First-principles data

| Formula | Symmetry | Case | Method | Remark | Result | measured |
|---|---|---|---|---|---|---|
| tetragonal AuPt₅(001) | #123 | - | PET-MAD (on structures that it relaxed, not DFT) | - | barrier to splitting gaseous H2O by a learned potential, which relaxed the structures 0.48 eV; barrier to splitting adsorbed H2O by a learned potential, which relaxed the structures 0.82 eV | - |
| Na2BiF5 | Cm | - | r²SCAN | - | density 4.71 g/cm³ | - |
| La3InBr3 | Pm-3m | - | r2SCAN+rVV10 | - | surface energy of the lowest termination of the easiest face 0.37 J/m²; work function of the lowest termination of the easiest face 2.35 eV | - |
| monoclinic O₆ReTa(101) | #8 | - | r2SCAN+rVV10 | perhaps lowered by a distortion | surface energy 0.98 J/m2 | - |
| zinc-doped GaP with a dopant concentration of 10^19.3 cm⁻³, annealed at 550 °C after growth at 720 °C, an anion share of 0.9 and a hydrogen partial pressure of 10^−1 bar | - | - | VASP (PBEsol with hybrid band edges) | - | log10 of the holes per cm³ 18.55; acceptor level 0.0451 eV; log10 of the solubility per cm³ 18.50; supersaturation 0.252 eV | - |
| B4 MgSe | - | - | r²SCAN | - | formation energy -1.47 eV/atom | MgSe (phase not stated): formation enthalpy = -272.9 kJ/mol |
| Ra2Sc2O5 | P4/mmm | - | r²SCAN | - | density 6.98 g/cm³; energy above competing phases 50 meV/atom; cohesive energy 6.08 eV/atom | - |
| CuAu-type AgInS₂ | - | - | r²SCAN | - | density 4.85 g/cm³; cohesive energy 3.36 eV/atom | AgInS2 (chalcopyrite, I-42d): density = 5 g/cm³ (low-temperature form) |
| CaGeO3 perovskite | Pnma | - | r²SCAN | - | formation energy -2.47 eV/atom | CaGeO3 (triclinic, P-1): formation enthalpy = -1285.3 kJ/mol (298 K) |
| orthorhombic BeK₂P₂Zn | #59 | - | r2SCAN+rVV10 | - | density 2.68 g/cm³; energy above competing phases 22 meV/atom; cohesive energy 2.99 eV/atom | - |
| orthorhombic CdLu₂MgNi | #63 | - | r²SCAN | the magnetic order is undecided | largest atomic moment 0.27 μB; magnetisation 0.00 T; size of the spin polarisation at Fermi level 0.0 %; lead of parallel spins over the best other order -1 meV per magnetic atom | - |
| Σ5(210) boundary in tungsten decorated with boron and nickel | - | - | VASP (PBEsol) | - | boundary energy -2.24 J/m²; work of separation 6.35 J/m²; boundary expansion 0.914 Å | - |
| rhombohedral In₆Rh₃Sn | #166 | - | r²SCAN | - | formation energy -0.41 eV/atom | - |
| trigonal SbSnTe | #156 | - | r2SCAN+rVV10 | - | density 6.40 g/cm³; energy above competing phases 17 meV/atom; cohesive energy 3.09 eV/atom | - |
| orthorhombic CaLu₂O₄ | #62 | H interstitial (Hᵢ) | r2SCAN+rVV10, against HSE06's band edges | - | interstitial hydrogen's donor level below the conduction-band bottom 2.08 eV; defect's acceptor level, above the valence-band top 3.24 eV; defect's deepest level, from the nearer band edge 2.08 eV | - |
| LaIrGe3 | I4mm | - | r²SCAN | - | density 9.12 g/cm³; energy above competing phases -57 meV/atom; cohesive energy 5.31 eV/atom; states at Fermi level 0.28 per eV per atom | - |
| NV⁻ in 3C-SiC at (+1, +1, 0)% strain, 2.4% ¹³C and 1.05% ²⁹Si | - | - | VASP (PBE) and PyCCE | - | contact coupling a of ¹³C at C1 38.2 MHz; nuclear memories per centre 0.376; Ramsey time T2* 2.73 µs | - |
| orthorhombic PbSr(111) | #63 | - | PBE | - | work function 3.31 eV | - |
| trigonal Ag₂Cl₆Hf | #162 | - | r2SCAN+rVV10 | - | density 4.73 g/cm³; energy above competing phases 9 meV/atom; cohesive energy 3.83 eV/atom | - |
| CdCl2 | P42/nmc | - | r2SCAN+D4 | - | formation energy -1.34 eV/atom | CdCl2 (C19, R-3m): formation enthalpy = -389 kJ/mol, or -1.34 eV/atom (298 K) |
| tetragonal Lu₄Rh₅Sr | #123 | - | PBE | - | volume 19.9 Å³/atom | - |
| hexagonal HgO₉P₃Y | #188 | - | r²SCAN | - | net magnetic moment 0.00 μB/atom | - |
| trigonal Zr₂CH | #156 | - | r²SCAN | - | largest atomic moment 0.11 μB; magnetisation 0.14 T; size of the spin polarisation at Fermi level 66 % | - |
| orthorhombic CdCl₃Tl | #62 | - | r2SCAN+rVV10 | - | volume 25.7 Å³/atom | volume = 26.44 Å³/atom (diffraction) |
| tetragonal Ir₅Ni₃ | #115 | - | r²SCAN | - | largest atomic moment 0.53 μB; magnetisation 0.00 T; size of the spin polarisation at Fermi level 0.0 %; lead of parallel spins over the best other order -4.6 meV per magnetic atom | - |
| Tl2ZnSe4 | P1 | - | DD-r2SCANH with spin-orbit coupling | - | computed band gap 1.01 eV | - |
| rock-salt HNa | - | - | HSE06 | - | computed least direct gap 5.81 eV | - |
| orthorhombic Ag₂Br₂HgO | #36 | - | r2SCAN+rVV10 | - | formation energy -0.39 eV/atom | - |
| Pt₃Ir on Ru/Ir(111) at 50 °C and +2% strain | - | - | VASP (RPBE) | - | d-band centre -2.50 eV; lowest exchange energy with the second layer 0.23 eV; CO adsorption energy -1.63 eV; M-CO stretch of atop CO 490 cm⁻¹; C-O stretch of atop CO 2045 cm⁻¹ | - |
| TiC/(AlN)_13/GaN stack with ε = −2.4% and In at channel plane 2 | - | - | PBEsol | planes in order from the GaN | sheet density 16.4 10¹²/cm²; mean barrier height 2.34 eV; least buckling of a nitride plane 0.60 Å; depth of the electron gas 3.63 Å; subband splitting 1.06 eV | - |
| cubic BSnZr₃ | #221 | - | r2SCAN+rVV10 | - | net magnetic moment 0.00 μB/atom | - |
| In₂PAs strained by +0.9% and capped with AlSb, cation layer first | - | - | PBEsol | - | size of the barrier's strain 1.98 % | - |